Formula & Space group & System & Functional & Result & experiment \\
\hline
Ca2AlGeO6 & P21/c & (10-2) surface & r²SCAN+rVV10 & surface energy 1.36 J/m^2 & - \\
tetragonal ordered Mg$_{0.5}$Cd$_{0.5}$SnP$_{2}$ & I$\bar{4}$, #82 & bands: hse06, direction: fastest, kelvin: 300, field: 100, length: 50 & ensemble Monte Carlo (on r²SCAN's valleys corrected by HSE06) & maximum of the electron velocity–field curve 1.88 10⁷ cm/s; E-field to attain 90% of max. electron velocity 12 kV/cm; electron peak-velocity field 18 kV/cm; electron drift velocity reduction from E$_{peak}$ to 2E_peak 28 %; drift velocity of electrons in an electric field of 100 kV/cm 0.76 10⁷ cm/s; average electron energy at 100 kV/cm 0.525 eV & - \\
tetragonal MnSiB & I4mm, #107 & - & HSE06 with spin-orbit coupling where it matters, over all directions & average electron effective mass 0.65 m_0 & - \\
trigonal ordered Ga$_{0.5}$Al$_{0.5}$Sb & P3m1, #156 & - & r²SCAN+rVV10 & r2SCAN phonon thermal conductivity in the a direction at 300 K from Boltzmann transport theory 29.85 W/(m K); lattice thermal cond. κ$_{latt}$ ∥ b (T = 300 K, r2SCAN, Boltzmann eq.) 29.85 W/(m K); lattice contribution to the c-axis thermal conductivity at 300 K from Boltzmann transport theory at the r2SCAN level 21.75 W/(m K); phonon mean-free-path at a normalised accumulated thermal conductivity of 0.5 at 300 K (Peierls–Boltzmann equation, r²SCAN) 337.0 nm; directionally averaged lattice thermal conductivity κ$_{l}$ at 300 K for a monoisotopic composition (Peierls–Boltzmann equation, r2SCAN) 27.77 W/(m K); 4ph scattering rate Γ$_{4ph}$ normalised by the total rate for heat-carrying modes at 300 K (BTE with r2SCAN force constants) 18.0 % & - \\
monoclinic AlMn$_{2}$Na$_{5}$F$_{12}$ & P2$_{1}$/c, #14 & (010) face & r²SCAN+U & ionization potential 5.15 eV & - \\
tetragonal ordered CdTe$_{0.5}$S$_{0.5}$ & P$\bar{4}$m2, #115 & (112) face & DFT (r2SCAN) & ionization potential 5.74 eV & - \\
tetragonal TiZnLi$_{2}$O$_{4}$ & I$\bar{4}$, #82 & temperature: 300 & Boltzmann equation in PET-MAD, on a structure that the potential relaxed and DFT didn't & mean lattice thermal conductivity κ$_{L}$ at 300 K (BTE, machine learning potential) 11.86 W/(m K); lattice thermal conductivity along the most conductive direction at 300 K from the Boltzmann transport equation with a machine-learned potential 12.92 W/(m K); LTC in the most thermally resistive direction at 300 K from the phonon Boltzmann equation with MLIP force constants 11.33 W/(m K); ratio of maximum to minimum directional lattice thermal conductivity at 300 K from the Boltzmann transport equation with a machine learning interatomic potential 1.14; average lattice thermal conductivity without isotope scattering at 300 K from the Boltzmann transport equation with a machine-learned interatomic potential 12.34 W/(m K); mode-averaged relative phonon linewidth ⟨Γ/ω⟩ (MLFF + BTE, 300 K) 1.23 % & - \\
tetragonal Ga$_{8}$CoZr$_{2}$ & P4/mmm, #123 & - & DFT (r2SCAN) & spin polarization of the current (negative for minority spin) 0.00 %; minimum plasma frequency over all directions 3.31 eV; plasma frequency maximized over polarization directions 5.61 eV; ρ × λ 14.0 10⁻¹⁶ Ω m²; ρλ along the best axis 11.3 10⁻¹⁶ Ω m²; resistivity × electron MFP, worst axis 26.5 10⁻¹⁶ Ω m² & - \\
ThSi2-type USi$_{2}$ & - & - & DFT (r2SCAN) & theoretical band gap E$_{g}$ 0.00 eV & - \\
orthorhombic TlAu$_{2}$K & Pmma, #51 & - & DFT (r2SCAN) & average volume per atom 26.6 Å^3/atom & - \\
tetragonal LaAsO$_{4}$ & I4$_{1}$/amd, #141 & - & hybrid DFT (HSE06) & average volume per atom 14.9 Å^3/atom & - \\
cubic Tl$_{2}$GaTiAs$_{3}$O$_{12}$ & P2$_{1}$3, #198 & temperature: 300, mass of: Tl, mass: 23.0 & Boltzmann equation in r²SCAN, with Tl's mass set to 23 & coherence fraction κ$_{C}$/(κ$_{P}$ + κ$_{C}$) at 300 K from r2SCAN BTE calculations with one element's mass modified 61.88 %; four-phonon contribution to the total scattering rate of heat-carrying phonons at 300 K with one element's mass modified (BTE, r2SCAN) 17.3 %; phonon mean free path at 50% cumulative lattice thermal conductivity at 300 K (BTE, r2SCAN, one element's mass changed) 18.1 nm; κ$_{ph}$,a (300 K, r2SCAN BTE, modified mass for one atomic species) 1.37 W/(m K); r2SCAN lattice thermal conductivity κ$_{lat}$ in the b direction at 300 K from the Boltzmann transport equation with one element's mass altered 1.37 W/(m K); r²SCAN Boltzmann transport lattice thermal conductivity κ$_{lat}$ along c at 300 K with an artificial mass for one element 1.37 W/(m K) & - \\
monoclinic Ti$_{2}$GaLiO$_{6}$ & Cm, #8 & - & DFT (r2SCAN) & magnetic moment per atom 0.00 μB per atom & - \\
triclinic ordered W$_{0.5}$Mo$_{0.5}$O$_{3}$ & P$\bar{1}$, #2 & - & r²SCAN+U & bulk modulus K 44 GPa & - \\
Ta8O & I4/mmm & - & DFT (r2SCAN) & magnetic moment per atom 0.00 μB per atom & - \\
Sr3Co4Ge4 & I-43m & - & DFT (r2SCAN) & ΔE$_{f}$ -0.34 eV/atom & - \\
cubic Nb$_{16}$Ca$_{12}$Ba$_{3}$CsO$_{48}$ & Fm$\bar{3}$, #202 & - & DFT (r2SCAN) & bulk modulus K 185 GPa & - \\
Pb2Ac2O7 & Fd-3m & - & DFT (r2SCAN) & theoretical band gap E$_{g}$ 1.11 eV & - \\
tetragonal ordered CdSn$_{0.5}$Si$_{0.5}$As$_{2}$ & I$\bar{4}$, #82 & - & hybrid DFT (HSE06) & theoretical lowest direct bandgap 0.84 eV; theoretical band gap including spin-orbit coupling 0.76 eV; crystallographic density D$_{x}$ 5.33 g/cm^3; energy relative to the most stable decomposition products 3 meV atom⁻¹ & - \\
Na3MnF6 & P21/c & - & r²SCAN+U & crystallographic density D$_{x}$ 3.19 g/cm^3; energy relative to the most stable decomposition products -1 meV atom⁻¹ & - \\
tetragonal CoFe$_{6}$V & I4/mmm, #139 & - & DFT (r2SCAN) & average volume per atom 11.8 Å^3/atom & - \\
orthorhombic PdKF$_{5}$ & P2$_{1}$2$_{1}$2$_{1}$, #19 & (110) face & DFT (r2SCAN) & surface energy 0.23 J/m^2 & - \\
Cs$_2$SmReN$_4$ & P2$_1$/m & - & Boltzmann equation in r²SCAN & fraction of the phonon thermal conductivity carried by interband tunneling at 300 K (r2SCAN BTE) 9.59 %; κ$_{L}$,max/κ$_{L}$,min at 300 K (r2SCAN, BTE) 1.77; 300 K lattice thermal conductivity (LTC) in the lowest-κ direction from r2SCAN Boltzmann transport calculations 0.93 W/(m K); average phonon broadening relative to mode frequency at 300 K from the BTE with the r2SCAN functional 2.22 %; avg. lattice thermal conductivity (LTC) at 300 K with the r2SCAN meta-GGA 1.41 W/(m K) & - \\
tetragonal AgCu$_{2}$Pd$_{4}$H$_{3}$ & I4mm, #107 & - & r²SCAN+rVV10 & theoretical band gap E$_{g}$ 0.00 eV & - \\
CuSb2 & Fm-3m & (100) surface & r²SCAN+rVV10 & WF 4.27 eV & - \\
calcite-type AlBO$_{3}$ & R$\bar{3}$c, #167 & temperature: 300 & Boltzmann equation in PET-MAD, on a structure that the potential relaxed and DFT didn't & coherence fraction κ$_{C}$/κ$_{L}$ at 300 K (MLIP, BTE) 1.27 %; fraction of the scattering of heat-carrying phonons arising from four-phonon (4ph) processes at 300 K in a Boltzmann transport calculation with a machine learning interatomic potential (MLIP) 3.6 %; phonon mean free path at 50% cumulative lattice thermal conductivity at 300 K (BTE, machine-learning potential) 36.2 nm; lattice thermal conductivity along the a axis at 300 K from the Boltzmann transport equation with a machine learning interatomic potential 40.89 W/(m K); lattice contribution to the thermal conductivity along b at 300 K (Boltzmann transport, ML interatomic potential) 40.89 W/(m K); lattice thermal conductivity along [001] at 300 K obtained by solving the BTE with MLIP force constants 39.71 W/(m K) & - \\
CdZnSn2Sb4 & I-4 & - & r²SCAN+rVV10 & phonon mean-free-path at a normalised accumulated thermal conductivity of 0.5 at 300 K (Peierls–Boltzmann equation, r²SCAN) 190.0 nm; 4ph scattering rate Γ$_{4ph}$ normalised by the total rate for heat-carrying modes at 300 K (BTE with r2SCAN force constants) 18.3 % & - \\
rhombohedral WBi$_{6}$O$_{12}$ & R$\bar{3}$, #148 & temperature: 900, bands: hse06, carriers: electrons, doping: 19 & r²SCAN's bands fitted to HSE06's (without spin-orbit coupling) & input band gap at the HSE06 level 3.42 eV & - \\
rhombohedral Tc$_{6}$VC & R$\bar{3}$, #148 & - & DFT (r2SCAN) & crystallographic density D$_{x}$ 10.25 g/cm^3; energy relative to the most stable decomposition products 154 meV atom⁻¹; atomization energy per atom 6.23 eV/atom; N(E$_{F}$) 1.01 per eV per atom & - \\
MgNb2O6 & Pbcn & - & hybrid DFT (HSE06) & theoretical lowest direct bandgap 5.20 eV & optical gap 4.2 eV (single crystal, 15 K, optical absorption edge) \\
cubic ScPb$_{2}$SbO$_{6}$ & Pa$\bar{3}$, #205 & (110) face & DFT (r2SCAN) & surface energy 0.99 J/m^2 & - \\
trigonal AlBiLuTe$_{3}$ & P$\bar{3}$m1, #164 & - & r²SCAN+D4 & elastic shear modulus 13 GPa; Young's modulus E 32 GPa & - \\